Q: What does vdW-DF-C09 give for MgO6Sr2W (space group I4/m)?
A: The atomic volume is 12.4 Å³/atom.

Task: estimate the HSE06 result for Cl6Cs2PbV (space group Fm-3m) (lattice parameters set to Cs2VPbBr6 values) (remark: doubtful: the step to a band edge, which was taken from another method's bands, may not hold here).
Answer: computed E_gap 2.76 eV

Q: What does PBEsol give for Fe3CoS2Se2 (space group Pm)?
A: The density of states within about 0.2 eV of the Fermi energy is 0.769 states/eV per atom.

Task: estimate the PBEsol result for GeO6Ti2 (space group C222) (+2.4% strain applied along the [100] axis).
Answer: lowest zone-center optical phonon frequency (negative if imaginary) -32.32 cm-1, direction-averaged optical dielectric constant 3.238 and mean long-wavelength refractive index 1.800

Task: estimate the PET-MAD-S 1.6 (machine-learned potential) result for Bi2Mg4O9 (space group P-3c1).
Answer: lowest zone-center optical phonon frequency (negative if imaginary) 73.84 cm-1

Q: What does PBEsol give for AlCuPt2 (space group P4/mmm) (+2.4% strain applied along the [001] axis)?
A: The density of states within about 0.2 eV of the Fermi energy is 0.210 states/eV per atom, the E_strained − E_unstrained is 3.382 meV per atom and the uniaxial stress σ (positive in tension) is 3.498 GPa.

Q: What does LDA give for Pb2S2SeSn (space group Imm2)?
A: The computed E_gap is 0.00 eV.

Task: estimate the MACE-MPA-0+D3(BJ) (machine-learned potential) result for BrF3 (space group Cmc21) (+1% biaxial strain in (001), no Poisson relaxation).
Answer: E_strained − E_unstrained 0.205 meV per atom and avg. in-plane stress (+ = tension) 0.181 GPa

Q: What does MACE-MPA-0+D3(BJ) (machine-learned potential) give for PbSiI6 (space group C2)?
A: The atomic volume is 39.0 Å³/atom.

Q: What does AM05 give for GeSi3C3Sn (space group P3m1) (-1.5% biaxial strain in the (0001) plane)?
A: The computed E_gap is 0.00 eV.

Task: estimate the MACE-MPA-0 (machine-learned potential) result for CeNO4 (space group Cmcm) (+1.5% strain applied along the [100] axis).
Answer: E_strained − E_unstrained 0.376 meV per atom and uniaxial stress σ (positive in tension) 0.427 GPa

Q: What does PBEsol give for ordered AgInSe0.5Te1.5 (space group Pm) (Pm-ordered, unlike-pair fraction 58%)?
A: The theoretical density is 5.963 g/cm^3, the ⟨dNN⟩ is 2.674 Å, the lattice constant a is 7.694 Å, the length of lattice vector b is 8.989 Å, the lattice constant c is 7.741 Å and the conventional-cell β is 109.3 °.

Q: What does optB86b-vdW give for Cu4KSe3 (space group P4/mmm) (+2.4% strain applied along the [100] axis)?
A: The density of states within about 0.2 eV of the Fermi energy is 0.426 states/eV per atom.

Q: What does PBE give for HfZr2N3 (space group P-3m1) (+2% biaxial strain in the (0001) plane, other dimensions held)?
A: The density of states within about 0.4 eV of the Fermi energy is 0.343 states/eV per atom, the E_strained − E_unstrained is 16.26 meV per atom and the avg. in-plane stress (+ = tension) is 10.71 GPa.

When NbTe2 (P-3m1) is measured, a = 3.66 Å (nanostructure). When NbTe2 (hexagonal) is measured, the density is 7.62 g/cm³.
Q: What does PBE+D3(BJ) give for 1T-NbTe2 (space group P-3m1)?
A: The lattice constant a is 3.634 Å, the lattice constant c is 6.586 Å, the theoretical density is 7.674 g/cm^3, the ⟨dNN⟩ is 2.789 Å and the min. NN distance for Nb is 2.789 Å.

Task: estimate the PBEsol result for MgMoO6Pb2 (space group I4/m) ((001)-plane biaxial strain: -3%).
Answer: computed E_gap 1.32 eV